First-principles data

CuNbO3 [C2/m], ε_biax = +1.5% in the (100) plane
functional: DFT-PBEsol
atomic volume: 14.1 Å^3/atom
measured: unstrained CuNbO3 (C2/m): volume = 13.54 Å³/atom (diffraction)

La2AuSb [P4/mmm]
functional: DFT-PBEsol
incompressibility: 68 GPa

RbSnInBr4Cl2 [C2], -2.4% biaxial strain in the (001) plane, other dimensions held
functional: DFT-HSE06
calculated energy gap: 2.97 eV

BiSCl [P3m1]
functional: rVV10
calculated energy gap: 1.45 eV
measured: BiSCl (SbSI type, Pnma): band gap = 1.89 eV

Ag3PS4 [I-42m]
functional: PET-OMAD-S (machine-learned potential)
lowest q = 0 optical phonon frequency ν_opt (minus sign if imaginary): 29.06 1/cm

SrAuAs [P-6m2]
functional: DFT-r2SCAN
heat of formation: -1.04 eV per atom

Sc2Co [I4/mcm]
functional: BLYP
D(E) averaged from about 0.2 eV below to about 0.2 eV above E_F: 1.378 states/eV per atom

Ge4CuSSe4 [R3m]
functional: DFT-PBEsol
lowest q = 0 optical phonon frequency ν_opt (minus sign if imaginary): 26.98 1/cm

Li5Cu3 [P4/mmm], in the unit cell of Au5Cu3
functional: DFT (LDA)
calculated energy gap: 0.00 eV

YTa2Ru3 [P4/mmm]
functional: DFT-PBEsol
room-temperature resistivity: 44.3 μΩ-cm

Zr6ScGa2N3 [C2/m]
functional: MACE-MPA-0 (machine-learned potential)
remark: without LO-TO splitting
top zone-centre optical mode: 472 1/cm

Ta2Ga5Co [C222]
functional: DFT-PBEsol
remark: doubtful: it relaxed to a cell whose proportions differ from the given one's by over 8%
D(E) averaged from about 0.4 eV below to about 0.4 eV above E_F: 0.618 states/eV per atom
degree of spin polarisation around E_F: -16.81 %
isotropic shear modulus μ (Hill approximation): 74.15 GPa
polycrystalline Young's modulus (Hill): 191.9 GPa
largest normal-mode wavenumber at the simulation cell's Brillouin-zone center: 264.0 1/cm
largest on-site spin moment: 0.739 μ_B

Cd3Pt4Cu [I4/mmm]
functional: BEEF-vdW
heat of formation: -0.26 eV per atom

CdZn2O3 [P3m1]
functional: EV93
calculated minimum direct band gap: 0.406 eV

body-centered cubic Ta, +2% uniaxial deformation along [001], cell otherwise fixed
functional: HISS+SOC
D(E) averaged from about 0.2 eV below to about 0.2 eV above E_F: 1.028 states/eV per atom
average Fermi velocity: 6.822 10⁵ m/s

CoSi2 [I4/mcm]
functional: HSEsol
lowest q = 0 optical phonon frequency ν_opt (minus sign if imaginary): 203.7 1/cm